Computed values

When ordered VGe₀.₅Sn₀.₅ (space group P3m1) is calculated with r2SCAN, the mean atomic volume is 19.1 Å3/atom.
We ran MACE-MPA-0 (machine-learned potential) on ordered Pd₂Si₀.₅Ge₀.₅ (space group P6̄m2) and found that its formation energy is -0.47 eV per atom.
When CuIn3 (space group Immm) is calculated with LDA, the electronic density of states near the Fermi level (within about 0.2 eV) is 0.379 states/eV per atom.
We ran PET-MAD-S 1.6 (machine-learned potential) on Pb2Ti2P3Cl3 (space group P-6m2) and found that its mean atomic volume is 21.0 Å3/atom.
We ran PET-OMAD-S (machine-learned potential) on Hg2SSe (space group Cm) (+2.4% biaxial strain in the (010) plane) and found that its mean atomic volume is 27.6 Å3/atom.
When W2MoO9 (space group Cmmm) (-1.6% biaxial strain in the (001) plane) is calculated with PBEsol, the mean atomic volume is 14.6 Å3/atom.
When V₄Co₄N (space group Imm2) (-1% [010] uniaxial strain) is calculated with PET-OMat-S (machine-learned potential), the strain energy per atom is 0.471 meV per atom and the uniaxial normal stress (compression negative) is -1.428 GPa.
When La₂ScTaO₇ (space group Cmmm) is calculated with MACE-MPA-0 (machine-learned potential), the formation energy is -3.35 eV per atom.
When Co₂NBr (space group P3m1) is calculated with PBEsol (remark: doubtful), the formation energy is 0.12 eV per atom.
We ran MACE-MPA-0+D3(BJ) (machine-learned potential) on HfSn₃S₅Se₃ (space group Pm) and found that its mean atomic volume is 23.2 Å3/atom.
We ran PET-OMat-S (machine-learned potential) on ordered In₀.₂Ga₀.₈Sb (space group R3m) (-0.5% [0001] uniaxial strain) and found that its mean atomic volume is 31.2 Å3/atom.
We ran PBE on an isolated sheet of WTiTe₄ and found that its electronic density of states near the Fermi level (within about 0.2 eV) is 0.709 states/eV per atom.
When Mn₄Ni₃Pd (space group Im3̄m) is calculated with r2SCAN, the electronic density of states near the Fermi level (within about 0.4 eV) is 0.533 states/eV per atom, the spin polarisation of the electronic states near the Fermi level is 4.33 % and the maximum local spin moment is 3.777 Bohr magnetons.
We ran BLYP on LiIrGa2 (space group Fm-3m) (-1.5% biaxial strain in the (001) plane) and found that its mean atomic volume is 15.0 Å3/atom. In experiments on unstrained LiIrGa2 (Fm-3m), the volume is 13.53 Å³/atom (diffraction).
When D019 Fe3Ge (space group P63/mmc) is calculated with MACE-MPA-0 (machine-learned potential), the mean atomic volume is 12.1 Å3/atom. When it is measured, the volume is 12.21 Å³/atom (diffraction).
We ran r2SCAN on 1:2 ordered perovskite Ba₃MgNb₂O₉ (-1.2% [0001] uniaxial strain) (remark: doubtful) and found that its orientationally averaged effective hole mass (harmonic average) is 1.286 m_0.
When H2CdO2 (space group P-3m1) is calculated with HSE06, the calculated band gap is 3.31 eV. When H2CdO2 (P-3m1) is measured, the band gap is 4.45 eV (nanostructure, 40 nm, optical absorption).
We ran PBEsol0 on SnMoS₄ (space group P6̄m2) (biaxial ε∥ = -1.2%, (0001) plane) and found that its calculated smallest valence-to-conduction band gap at the same k-point is 2.536 eV.
When delafossite AgCoO₂ (space group R3̄m) is calculated with PBE, the mean atomic volume is 11.0 Å3/atom.
When LuNbO₄ (space group P4̄m2) is calculated with r2SCAN, the cell length a is 3.551 Å, the lattice constant c is 5.337 Å, the D_calc is 8.189 g/cc, the mean nearest-neighbour distance is 2.071 Å, the minimum first-shell distance around Nb is 2.004 Å and the distance from niobium to the furthest atom in its first coordination sphere is 2.004 Å.
We ran PBEsol on Si₂GeN₄ (space group P2₁/m) (-2% [010] uniaxial strain) and found that its calculated smallest valence-to-conduction band gap at the same k-point is 3.754 eV.
When galena (PbS) (space group Fm3̄m) is calculated with PBE, the D_calc is 7.357 g/cc, the mean nearest-neighbour distance is 3.000 Å, the cell length a is 6.000 Å and the average distance from the Pb site to its 6 nearest neighbors is 3.000 Å. In the lab, it shows a density of 7.5 g/cm³ (300 K) and a = 5.936 Å (galena).
When CrTaS4 (space group P-6m2) (on the lattice of CrTaSe4) is calculated with PBE, the electronic density of states near the Fermi level (within about 0.2 eV) is 0.658 states/eV per atom, the spin polarisation of the electronic states near the Fermi level is 42.31 % and the maximum local spin moment is 2.580 Bohr magnetons.
We ran r²SCAN+D3(BJ) on PtTe2 (space group P-3m1) (+3% uniaxial strain along [0001]) and found that its mean atomic volume is 25.3 Å3/atom. In the lab, unstrained PtTe2 (P-3m1) shows a volume of 24.43 Å³/atom (diffraction).
When GdScO3 (space group Pmm2) is calculated with PBE, the maximum local spin moment is 6.757 Bohr magnetons.
We ran PBE+D2 on V2O5 (space group I4/mmm) (at 12 GPa) and found that its electronic density of states near the Fermi level (within about 0.2 eV) is 0.263 states/eV per atom.
When Fe₃CoB₄ (space group Pm) (+2% [001] uniaxial strain) is calculated with PET-OMat-S (machine-learned potential), the mean atomic volume is 8.0 Å3/atom.
When Hf₂N (space group P4₂/mnm) is calculated with PBEsol, the formation energy is -1.39 eV per atom.
When CdNiFe₄O₈ (space group R3m) (cell parameters taken from MgNiFe₄O₈) is calculated with HSE06 (remark: doubtful), the calculated band gap is 2.28 eV.
We ran PBE on Cs₂PbGeI₆ (space group P4/mmm) (under an applied pressure of 3 GPa) and found that its mean atomic volume is 42.1 Å3/atom.
We ran PBEsol on Sr₂TiSnO₆ (space group P4/m) and found that its formation energy is -2.80 eV per atom.
When Hg₅Zn₃S₇Se (space group P3m1) (-1.5% biaxial strain in (112̄0), no Poisson relaxation) is calculated with PBE, the strain energy per atom is 4.788 meV per atom and the average in-plane normal stress (+ tensile, − compressive) is -2.018 GPa.